With r2SCAN, we obtain for TiTe (space group P-6m2) an average volume per atom of 21 Å³ per atom. Measurements on TiTe (P63/mmc) find a volume of 20.34 Å³/atom (diffraction).

Calculations on NbIr2Al (space group Fm-3m) with MS1 yield a formation energy of -0.6 eV per atom.

With EAM (force field), we obtain for NiPtAgCuAl4 (space group Pmm2) a lowest optical-branch frequency at the BZ center (negative for an imaginary mode) of 83.09 cm-1.

With DD-r2SCANH, we obtain for KNbO3 (space group Pm-3m) (at 4 GPa) a calculated bandgap energy of 3.4 eV.

Calculations on Sc4RuCo2Zn (space group R-3m) with PBEsol yield a formation energy of -0.4 eV per atom.

Calculations on Nb2MoO8 (space group Cmm2) with PBEsol yield an average volume per atom of 14 Å³ per atom.

Calculations on FeAlGe (space group I4mm) with SevenNet-0 (machine-learned potential) yield a lowest optical-branch frequency at the BZ center (negative for an imaginary mode) of 137.8 cm-1.

Calculations on Mg2LaAu2Ga2 (space group R-3m) (in the unit cell of Mg2HfAu2Ga2) with PBEsol yield a near-Fermi-level density of states (DOS, window half-width ≈ 0.2 eV) of 0.554 states/eV per atom.

With r2SCAN, we obtain for La4GeAsSe2 (space group P2/m) a formation energy of -1.9 eV per atom.

With EAM (force field), we obtain for Co2Pd3Fe (space group Pmm2) (-1.5% strain along [001], no Poisson relaxation) an energy difference ΔE with respect to the unstrained lattice of 2.663 meV/atom and a σ (uniaxial, tension positive) of -4.386 GPa.

Calculations on CoHfF6 (space group R-3) with r2SCAN (remark: doubtful: the cell isn't fully relaxed) yield a near-Fermi-level density of states (DOS, window half-width ≈ 0.2 eV) of 0.985 states/eV per atom, a spin polarization ratio near the Fermi energy of -100 % and a largest single-site spin moment (m_max) of 2.774 μ_B.

With r2SCAN+rVV10, we obtain for Y2NiO4 (space group I4/mmm) (in the unit cell of La2NiO4) a net magnetic moment μ of 0.0 μB per atom.

Calculations on Ti3RuZn2 (space group I4/mmm) (ordering with I4/mmm symmetry, 56% of pairs unlike) with r2SCAN yield an average volume per atom of 15 Å³ per atom.

Calculations on Ba4O2TeSe (space group Amm2) with SG4 (remark: doubtful) yield a hole effective mass (harmonic mean over directions) of 0.523 mₑ.

Calculations on LaBiS (space group P4/nmm) with PET-MAD-S 1.6 (machine-learned potential) yield an ω_max(Γ) of the simulation cell of 220.0 cm-1.

Calculations on Sr2GeO4 (space group P21/c) with HSE06 yield a calculated bandgap energy of 5.5 eV.

Calculations on ULa2O6 (space group P-3m1) with PBEsol yield a stiffness matrix element C13 of 97.42 GPa, a stiffness matrix element C33 of 184.6 GPa, a stiffness matrix element C44 of 73.82 GPa, a Voigt-Reuss-Hill Poisson ratio ν_VRH of 0.335, a longitudinal sound speed in the polycrystalline material of 5.208 km/s and an aggregate shear-wave velocity VS of 2.596 km/s.

With PBEsol, we obtain for Y3FeSn (space group Pm-3m) an average volume per atom of 25 Å³ per atom.

Calculations on FeNi6 (space group R-3m) with r2SCAN yield an average volume per atom of 11 Å³ per atom.

With LDA, we obtain for TiVS2Se2 (space group P-3m1) (remark: doubtful) a formation energy of -1.1 eV per atom.

Calculations on MgHgZnCdS4 (space group Cm) with PBEsol+D3(BJ) (remark: doubtful: it includes the strain energy of another functional's geometry) yield a formation energy of -0.8 eV per atom.

With SOGGA11, we obtain for Ruddlesden-Popper Sr2TiO4 (space group I4/mmm) (shear strain of +3% between the [110] and [001] directions) (remark: doubtful) a CBM effective mass of 0.67 mₑ.

With PET-OMat-S (machine-learned potential), we obtain for beta-Si3N4 an average volume per atom of 11 Å³ per atom. Experimentally, it has a volume of 10.40 Å³/atom (295 K, diffraction).

With B3LYP, we obtain for H4FeO2Cl2 (space group C2/m) (+1.5% [001] uniaxial strain) a net magnetic moment μ of 0.4 μB per atom. Experimentally, unstrained H4FeO2Cl2 (C2/m) has a saturation moment per atom of 0.4722 μB (in a saturating field, 4 K, static-field magnetization).

Calculations on AgInSn (space group R3m) with r2SCAN yield an average volume per atom of 23 Å³ per atom.

With SCAN+rVV10, we obtain for Cu2HgSnSe4 (space group Amm2) (remark: doubtful: it includes the strain energy of another functional's geometry) an energy difference ΔE with respect to the I-42m ordered configuration of 47.03 meV/atom.

Calculations on Cd3Y2O6 (space group R3m) with SCAN yield a calculated minimum direct band gap of 1.335 eV.

Calculations on antiperovskite Ca3SnO (space group Pm-3m) (+1.5% isotropic strain within the (110) plane) with PBE0 yield an average volume per atom of 23 Å³ per atom. Experimentally, unstrained Ca3SnO (Pm-3m) has a volume of 22.59 Å³/atom (diffraction).

With BEEF-vdW, we obtain for Sc4Pt2PdNi (space group R-3m) a near-Fermi-level density of states (DOS, window half-width ≈ 0.2 eV) of 0.697 states/eV per atom.

With TASK, we obtain for In7P2As2Sb3 (space group R3m) a calculated bandgap energy of 0.0 eV.

With r2SCAN, we obtain for CoIr3 (space group Pm-3m) an average volume per atom of 13 Å³ per atom.

With PBEsol, we obtain for CrFe2Ni9 (space group P4/mmm) a near-Fermi-level density of states (DOS, window half-width ≈ 0.4 eV) of 1.023 states/eV per atom, a spin polarization ratio near the Fermi energy of -12.06 %, a GH of 113.3 GPa, an E_Hill of 291.5 GPa, a stiffness matrix element C11 of 322.8 GPa and a stiffness matrix element C12 of 179.4 GPa.